DFT results

Crystal & Space group & Method & Phonon thermal conductivity along a at room temperature from the BTE with HSE06 force constants [W/(m·K)] & Lattice thermal conductivity along the b axis at room temperature from the Boltzmann transport equation with HSE06 [W/(m·K)] & BTE-predicted c-direction phonon thermal conductivity κ$_{ph}$ at room temperature in HSE06 [W/(m·K)] & Mean free path above which phonons carry half of the heat at room temperature (Boltzmann transport, HSE06) [nm] & Isotopically pure mean κ$_L$ at room temperature (HSE06, BTE) [W/(m·K)] & Four-phonon scattering rate normalized to the total rate for heat-carrying phonons at room temperature (BTE at the HSE06 level) [%] & experimental value \\
\hline
CdGeO$_3$ ilmenite & - & HSE06 & 9.06 & 9.06 & 6.45 & 48.9 & 8.32 & 7.7 & - \\
monoclinic ScOF & P2$_1$/c & HSE06 & 5.76 & 7.26 & 8.60 & 8.7 & 7.26 & 8.1 & - \\
Sr$_2$Pb$_3$O$_8$ & P6$_3$mc & HSE06 & 3.20 & 3.20 & 2.33 & 33.1 & 2.92 & 4.4 & - \\
LuCuO$_2$ & R$\bar{3}$m & HSE06 & 22.40 & 22.40 & 33.19 & 199.0 & 26.32 & 8.4 & - \\
ordered BeTe$_{0.5}$Se$_{0.5}$ & I$\bar{4}$2d & HSE06 & 46.09 & 46.09 & 46.80 & 179.0 & 75.62 & 6.0 & - \\
AgCd$_2$AlTe$_4$ & I$\bar{4}$2m & HSE06 & 2.62 & 2.62 & 2.56 & 106.5 & 2.62 & 21.8 & - \\
Hf$_3$Ni$_3$Sb$_4$ & I$\bar{4}$3d & HSE06 & 3.30 & 3.30 & 3.30 & 50.9 & 3.33 & 3.5 & thermal conductivity = 2.7 W/(m K) (polycrystal, 295 K, measured total thermal conductivity) \\
PrInO3 & Pnma & HSE06 & 3.56 & 3.30 & 3.51 & 38.5 & 3.47 & 15.6 & - \\
CuGaSeS & I2$_1$2$_1$2$_1$ & HSE06 & 6.30 & 6.61 & 6.71 & 149.4 & 6.59 & 13.0 & - \\
Ca$_4$Al$_2$Si$_2$O$_{11}$ & C2 & HSE06 & 3.70 & 3.04 & 3.42 & 8.4 & 3.35 & 12.9 & - \\
Mg3ZnO4 & Pm-3m & HSE06 & 22.13 & 22.13 & 22.13 & 141.6 & 22.90 & 8.3 & - \\
ordered Cd$_{0.125}$Zn$_{0.875}$O & P3m1 & HSE06 & 18.95 & 18.95 & 20.08 & 136.0 & 20.63 & 9.0 & - \\